ZrAu3S4 [P-43m] by r2SCAN -> isotropic Poisson ratio (VRH) 0.305, longitudinal wave speed cL in a polycrystal 2.657 km s⁻¹
YGaF6 [Fm-3m] by AK13 (remark: doubtful) -> hole eff. mass (directional harmonic avg.) 5.032 m0
Ge₄Se₃Te [Pm] by r2SCAN -> CBM effective mass 0.24 m0
Heusler Co2FeIn [Fm-3m] by revTPSS -> magnetization M 1.3 μ_B/atom
Zn₆STe₅ [P3m1] by evGW0@r²SCAN -> calculated direct gap Eg,dir 1.732 eV
LuScCu2O2Se2 [P4mm], -1.5% uniaxial strain along [110] by SevenNet-0+D3(BJ) (machine-learned potential) -> strain-induced change in total energy 1.407 meV atom⁻¹, uniaxial stress (+ tensile, − compressive) -2.047 GPa
Ba₂AcLaO₄I₂ [Cm] by MACE-MPA-0 (machine-learned potential) -> enthalpy of formation -2.9 eV per atom
MgC₂ (magnesium acetylide) [P4₂/mnm] by HSE06 -> lattice constant a 3.926 Å, cell parameter along the c axis 4.943 Å, density 2.107 g/cm^3, ⟨dNN⟩ 1.547 Å, shortest Mg–neighbor distance in the first coordination shell 2.154 Å, longest Mg–neighbour distance in the first coordination sphere 2.154 Å [measured: a = 3.934, c = 5.021 Å (powder, diffraction), density = 2.1 g/cm³ (tetragonal)]
AgMnZnAsTe4 [I-4] by PBEsol -> enthalpy of formation 0.0 eV per atom
Hf₂N₂Se [Immm] by r2SCAN -> hole eff. mass (directional harmonic avg.) 0.391 m0, median energy of optical excitations 5.486 eV, ΔE (vs. P63/mmc phase) 29.98 meV atom⁻¹
MgIn₂HfO₆ [R3̄], -0.5% uniaxial strain along [1-100] by HSE06 -> lattice constant a 5.394 Å, cell parameter along the c axis 14.65 Å, density 7.108 g/cm^3, ⟨dNN⟩ 2.083 Å, shortest O–neighbor distance in the first coordination shell 2.078 Å, longest O–neighbour distance in the first coordination sphere 2.368 Å
LaCuO3 [Pm-3m] by vdW-DF3-opt2 -> V/N 11 Å3/atom [measured: LaCuO3 (P4/mmm): volume = 11.59 Å³/atom (diffraction)]
Pt₅CuP [P4/mmm], +1.5% biaxial strain in the (001) plane by WC -> electronic DOS in a window of about ±0.2 eV centered on the Fermi energy 0.820 states/eV per atom
Ta₅Sb [Cmmm] by HSE06 (remark: doubtful: it includes the strain energy of another functional's geometry) -> enthalpy of formation -0.1 eV per atom
Li₂InGaSe₂Te₂ [Aem2] by HSE06 -> calculated Eg 1.7 eV
TaTiW₂Mo₂ [I4/mmm] by r2SCAN -> lattice constant a 4.490 Å, cell parameter along the c axis 19.06 Å, density 13.63 g/cm^3, ⟨dNN⟩ 2.733 Å
HfZrTi2O8 [Cm], -2.4% biaxial strain in the (001) plane, other dimensions held by r2SCAN -> hole eff. mass (directional harmonic avg.) 1.933 m0, strain-induced change in total energy 19.60 meV atom⁻¹, ⟨σ∥⟩ (tension positive) -10.10 GPa
lanthanum stannate pyrochlore, -3% uniaxial strain along [110] by r2SCAN -> strain-induced change in total energy 9.607 meV atom⁻¹, uniaxial stress (+ tensile, − compressive) -7.151 GPa
full-Heusler TiFe₂Ge by PBEsol -> V/N 12 Å3/atom
Ga₄As₃F₃ [Cm] by PBEsol -> enthalpy of formation -1.1 eV per atom
ZrTi2WC4 [C2/m] by vdW-DF-cx (remark: doubtful: it includes the strain energy of another functional's geometry) -> enthalpy of formation -0.7 eV per atom
PuNTe [P4/nmm] by PBEsol -> V/N 18 Å3/atom
KRbCd₂Ir₂Cl₁₂ [C2] by HSE06 -> calculated direct gap Eg,dir 3.825 eV
C5H5NS3 [P-1] by HISS -> calculated direct gap Eg,dir 2.853 eV, hole eff. mass (directional harmonic avg.) 2.452 m0